Computed values

DFT (r2SCAN) run on LaYMgTeSe₃ (Pnma) finished: shear modulus = 20 GPa, Young's modulus = 51 GPa
r²SCAN+rVV10 run on TlBO₃ (R3̄c) finished: net moment = 0.00 μB per atom
DFT (r2SCAN) run on Mg₂GaPN₄ (Pmn2₁) finished: net moment = 0.00 μB per atom
DFT (r2SCAN) run on Zr₃TaN₂ (Cmcm), (010)-oriented surface finished: surface energy = 2.30 J/m²
DFT (r2SCAN) run on Ba₄Te₃ (R3̄m) finished: bulk modulus = 22 GPa
DFT (r2SCAN) run on G-phase Zr₆Pd₁₆Si₇ finished: volume = 15.5 Å³ per atom
DFT (r2SCAN) run on SrCaOBrCl (C2/m) finished: calculated least direct gap = 4.47 eV
DFT (r2SCAN) run on Ag8Mg16Ga7SnPS31 (Cm), (010) surface (remark: may be polar) finished: surface energy = 0.60 J/m²
r²SCAN, averaged at 300 K, over all directions run on quicklime (Cmcm) finished: mean hole mass = 1.04 mₑ
hybrid DFT (HSE06) run on Bi2MgO6 (Pbcn) finished: calculated band gap = 0.72 eV [experiment: Bi2MgO6 (trirutile, P42/mnm): band gap = 1.66 eV (powder, UV-Vis diffuse reflectance)]
r²SCANh run on UZr23CO23N16 (Pm) finished: calculated band gap = 2.64 eV
DFT (r2SCAN) run on Sc₂Zr₂Tl₄C₃ (P3̄m1) finished: energy above competing phases = 24 meV/atom, states at Fermi level = 0.35 per eV per atom